At the HSE06@PBE level, ZnHgSSe (P3m1, no. 156) shows a calculated min. direct gap of 1.186 eV.
At the PBE+D3(BJ) level, a 2D sheet of AlGaO3 (R3m, no. 160) (1 layer) shows a calculated min. direct gap of 2.248 eV. As measured, AlGaO3 (alloy, R-3c) has a band gap of 6.45 eV (film, XPS energy-loss onset).
According to DFT (PBEsol), the (11-20) surface of ordered Cd0.5Zn0.5Te (R3m, no. 160) (9.0 Å film) has a calculated min. direct gap of 1.472 eV.
According to PBE0@PBE, zirconium molybdate (ZrMo2O8) (P-3m1, no. 164) has a calculated min. direct gap of 5.690 eV.
According to DFT-LDA, a 2D sheet of WSeTe (P-3m1, no. 164) (2 layers) has a calculated min. direct gap of 1.471 eV.
According to PBE0@PBE, the (0001) surface of beta-Si3N4 (P63/m) (4.4 Å film) has a calculated min. direct gap of 3.573 eV. When bulk Si3N4 (cubic spinel, Fd-3m) is measured, the band gap is 4.8 eV (powder, soft X-ray absorption and emission spectroscopy).
According to revTPSS, PtTiSi (F-43m, no. 216) has a calculated min. direct gap of 1.823 eV.
According to DFT-LDA, a sheet of I-Cu2WS4 (I-42m) (2 layers) has a calculated min. direct gap of 2.003 eV.
At the SCAN level, the (11-20) surface of GaInSbAs (P3m1, no. 156) (8.7 Å film) shows a calculated min. direct gap of 1.100 eV.
According to HSE03, SnGeS2Se2 (P2/m, no. 10) (remark: doubtful: the step to a band edge, which was taken from another method's bands, may not hold here) has a calculated min. direct gap of 0.827 eV.
According to DFT (PBEsol), zinc silicon nitride (ZnSiN2) (R-3m, no. 166) has a calculated min. direct gap of 2.785 eV.
According to DFT-LDA, the (010) surface of monoclinic calcium carbide-II (4.1 Å film) has a calculated min. direct gap of 3.332 eV.
At the HSE06 hybrid DFT level, GeMg2Se3 (P-3m1, no. 164) shows a calculated min. direct gap of 1.813 eV.
According to AM05, the (11-20) surface of Cd2SSe (P3m1) (8.4 Å film) has a calculated min. direct gap of 1.907 eV.
According to HSE06@PBE, the (110) surface of sphalerite-type cadmium selenide (8.8 Å film) has a calculated min. direct gap of 2.062 eV. Experiment gives bulk CdSe (sphalerite, F-43m) a band gap of 1.7 eV (300 K, direct).
At the SCAN level, the (010) surface of monoclinic sodium hydroxide (8.4 Å film) shows a calculated min. direct gap of 3.245 eV.
According to DFT (PBE), the (010) surface of Ag4GeCS6 (Cm) (11.8 Å film) has a calculated min. direct gap of 0.873 eV.
According to PBE0@PBE, the (11-20) surface of bromellite (beryllium oxide) (10.8 Å film) has a calculated min. direct gap of 8.366 eV. Experiment gives bulk BeO (P63mc) a band gap of 10.6 eV.
At the HSEsol level, the (001) surface of ordered Zr0.5Ti0.5O2 (P2/c, no. 13) (10.3 Å film) shows a calculated min. direct gap of 3.850 eV. Experiment gives bulk Zr0.5Ti0.5O2 (alloy, Pbcn) a band gap of 3.65 eV (diffuse reflectance at room temperature).
According to PBE0@PBE, the (0001) surface of alpha-quartz silica (P3121, no. 152) (12.9 Å film) has a calculated min. direct gap of 6.388 eV. Measurements on bulk SiO2 (P42/mnm) find an optical gap of 8.75 eV (single crystal, 290 K, optical absorption threshold).
At the HSE06@PBE level, the (10-10) surface of wurtzite zinc oxide (P63mc, no. 186) (8.5 Å film) shows a calculated min. direct gap of 2.631 eV. As measured, bulk ZnO (P63mc) has a band gap of 3.44 eV (0 K).
According to HSE06@PBE, sinoite (disilicon dinitride oxide) has a calculated min. direct gap of 6.584 eV.
At the DFT-LDA level, lead bromide (PbBr2) (Cmce, no. 64) shows a calculated min. direct gap of 2.312 eV. In the lab, PbBr2 (Pnma) shows a band gap of 4.1 eV (8 K, two-photon excitation spectroscopy).
At the PBEsol+D3(BJ) level, a sheet of In2SeS (R3m) (3 layers) shows a calculated min. direct gap of 0.855 eV.
At the DFT (PBEsol) level, the (010) surface of Hg2CdTe3 (Imm2, no. 44) (6.9 Å film) shows a calculated min. direct gap of 1.016 eV.
At the PBE0@PBE level, the (110) surface of H4NBr phase IV (11.2 Å film) shows a calculated min. direct gap of 5.681 eV.
According to DFT (PBE), the (10-10) surface of MgZnO2 (R-3m) (3.5 Å film) has a calculated min. direct gap of 1.482 eV. Measurements on MgZnO2 (alloy, P63mc) find a band gap of 4.5 eV (film).
According to r²SCAN+D3(BJ), the (11-20) surface of ordered Ga0.5Al0.5N (P3m1, no. 156) (4.8 Å film) has a calculated min. direct gap of 1.939 eV.
According to HSE06@PBE, a 2D sheet of Bi2Sb2SeTe5 (Pm, no. 6) (1 layer) has a calculated min. direct gap of 1.355 eV.
According to PBE0@PBE, FeOCl-type zirconium nitride iodide has a calculated min. direct gap of 3.148 eV.
According to HSE06@PBE, the (100) surface of rutile MgF2 (P42/mnm) (6.9 Å film) has a calculated min. direct gap of 8.796 eV. When bulk MgF2 (P42/mnm) is measured, the band gap is 12.4 eV (reflectance).
At the r²SCAN+D3(BJ)-ATM level, the (10-10) surface of Al6As5P (P31m) (12.1 Å film) shows a calculated min. direct gap of 2.038 eV.